GGA-PBEsol run on AlIn3Sb2As2 (space group Cmm2) (remark: doubtful) finished: arithmetic mean of the Voigt and Reuss shear moduli = 22.83 GPa, Hill Young's modulus E_H = 59.50 GPa, Hill-averaged Poisson ratio = 0.303, estimated Vickers hardness (empirical correlation) = 3.448 GPa, longitudinal sound speed in the polycrystalline material = 3.901 km s⁻¹, polycrystalline shear wave velocity = 2.075 km s⁻¹
GGA-PBEsol run on A15 Mo3Pt (space group Pm-3n), neutral Pt antisite on the Mo site (Pt_Mo), 32-atom cell finished: average outward breathing displacement of the defect's nearest neighbours = -0.002 Å, displacement d_max of the most displaced host atom = 0.070 Å
PBE+D3(BJ) run on WMoSe3Te (space group Pmc2_1) finished: cell length a = 3.337 Å, unit-cell parameter b = 5.762 Å, lattice constant c = 13.10 Å, calculated density = 8.497 g/cm³, average distance from each atom to its closest neighbor = 2.561 Å, average spacing between neighboring layers = 6.548 Å
GGA-PBEsol run on WSiGe (space group Pmmn) (remark: doubtful: it includes the strain energy of another functional's geometry) finished: E_form = -0.22 eV per atom
GLLB-SC run on MgCd3S2Se2 (space group Cm) finished: average electron effective mass = 0.17 m_e
GGA-PBE run on Sn2GeSiO8 (space group C2), neutral Li interstitial, 24-atom cell, from the pure elements (remark: doubtful: it includes the strain energy of another functional's geometry) finished: defect formation enthalpy ΔH_f = 0.00 eV
GGA-PBEsol run on CuInSn2P4 (space group I-4) finished: cell length a = 5.694 Å, lattice constant c = 11.38 Å
rev-vdW-DF2 run on GeBiSbSe4 (space group R3m) finished: volume per atom = 26.6 Å³ per atom
GGA-PBEsol run on In2PAs (space group Pmm2), neutral P vacancy (site 3 of 3), 24-atom cell finished: calculated energy gap between occupied and unoccupied states = 0.000 eV
r²SCAN run on (001) anatase HfO2 surface (space group I4_1/amd), 7.9 Å film finished: ionization potential (IP) = 6.16 eV
GGA-PBE run on Li2F (space group P-3m1), (11-20) surface, 7.2 Å film finished: work function φ = 2.72 eV
PBE+D3(BJ) run on Mg3ZnO4 (space group P4/mmm), (110) surface, 4.2 Å film finished: calculated energy band gap = 2.33 eV
HSE run on (010) TiO2 surface (space group Pnma), 7.5 Å film finished: conduction band minimum below the vacuum level = 3.91 eV [observed: TiO2 (rutile, P42/mnm): electron affinity 3.9 eV (approximate)]
GGA-PBE run on (11-20) ordered In0.5Al0.5N surface (space group R3m), 8.3 Å film finished: conduction band minimum below the vacuum level = 4.35 eV
GGA-PBEsol run on ZnNi3O4 (space group R-3m), neutral O vacancy (V_O) (next to 4 Ni and 2 Zn), 32-atom cell finished: total magnetic moment per cell = 0.000 Bohr magnetons, maximum local spin moment = 1.284 Bohr magnetons
r²SCAN run on BeCd3Zn2S6 (space group P3m1) finished: calculated largest energy gap near the Fermi level = 1.930 eV, calculated energy gap between occupied and unoccupied states = 1.930 eV
GGA-PBE run on In (space group Im-3m) finished: volume per atom = 27.6 Å³ per atom [observed: In (I4/mmm): volume 26.14 Å³/atom (diffraction)]
r²SCAN run on TaTi2C2Si (space group P-6m2), W replacing Ti (W_Ti) (6-fold site), 25% W finished: cell length a = 3.088 Å, lattice constant c = 17.82 Å, average bond length at the dopant site (6 nearest neighbors) = 2.195 Å, relative change in volume per atom = -0.117 %
GGA-PBE run on cubic SrHfO3 (space group Pm-3m) finished: arithmetic mean of the Voigt and Reuss shear moduli = 98.31 GPa, Hill Young's modulus E_H = 245.4 GPa, elastic modulus C11 = 343.2 GPa, elastic modulus C12 = 72.11 GPa, elastic modulus C44 = 79.13 GPa, Hill-averaged Poisson ratio = 0.248 [observed: SrHfO3 (orthorhombic perovskite, Pnma): shear modulus 87.9 GPa (ceramic, 298 K, 91% dense, ultrasonic pulse-echo), Young's modulus 220 GPa (ceramic, 298 K, 91% dense, ultrasonic pulse-echo)]
HSE06@PBE run on Cd3Zn3Se2Te4 (space group P3m1) finished: calculated largest energy gap near the Fermi level = 0.996 eV, calculated energy gap between occupied and unoccupied states = 0.996 eV
SevenNet-0 (machine-learned potential) run on Ge3N4 (space group I-43d), neutral Ge vacancy (V_Ge), 28-atom cell, Ge-rich finished: defect formation enthalpy ΔH_f = 8.32 eV
HSE06@PBE run on (001) NaCl-type LiBr surface, 13.8 Å film finished: ionization potential (IP) = 7.40 eV
LAK run on ordered Ge0.8Si0.2 (space group P-1), neutral Ge vacancy (V_Ge) (site 4 of 4), 30-atom cell, Ge-rich (remark: doubtful: it includes the strain energy of another functional's geometry) finished: defect formation enthalpy ΔH_f = 3.26 eV
GGA-PBE run on chalcopyrite AgInSe2 (space group I-42d) finished: E_form = -0.42 eV per atom [observed: formation enthalpy -241.8 kJ/mol, or -0.6265 eV/atom]